Simulation summary

At the DFT (r2SCAN) level, BaAg2As2 (I4/mmm) shows an average volume per atom of 23.5 Å^3/atom. In experiments on BaAg2As2 (I4/mmm), the volume is 23.02 Å³/atom (295 K, diffraction).
At the DFT-PBE level, TaVO5 (I4mm, no. 107) shows an average volume per atom of 17.4 Å^3/atom. Experiment gives TaVO5 (Pnma) a volume of 16.19 Å³/atom (diffraction).
At the PET-OMAD-S (machine-learned potential) level, CaVAsO6 (Cm, no. 8) ((001)-plane biaxial strain: -0.5%) shows an average volume per atom of 14.5 Å^3/atom.
At the DFT-PBEsol level, Li3Bi (Fm-3m, no. 225) (under 2 GPa) shows an average volume per atom of 17.3 Å^3/atom.
At the SevenNet-l3i5 (machine-learned potential) level, NaAuC2N2 (R-3, no. 148) shows an average volume per atom of 18.3 Å^3/atom.
At the DFT (r2SCAN) level, WMoNi5Ir (Amm2, no. 38) shows an average volume per atom of 12.2 Å^3/atom.
At the DFT-PBE level, Ag2AuSn (Fm-3m, no. 225) shows an average volume per atom of 19.7 Å^3/atom.
According to WC, AuCuSnBi (P3m1) has an average volume per atom of 21.8 Å^3/atom.
According to DFT-PBEsol, Nb3C2 (P63/mmc, no. 194) has an average volume per atom of 13.0 Å^3/atom.
At the SevenNet-l3i5 (machine-learned potential) level, GaInN2 (Pmc21, no. 26) shows an average volume per atom of 13.8 Å^3/atom.
At the vdW-DF-C09 level, Na2O (Pn-3m) shows an average volume per atom of 21.1 Å^3/atom. When Na2O (Fm-3m) is measured, the volume is 14.25 Å³/atom (diffraction).
At the SevenNet-l3i5 (machine-learned potential) level, TiMoSi4 (Amm2, no. 38) ((100)-plane biaxial strain: -2.4%) shows an average volume per atom of 14.0 Å^3/atom.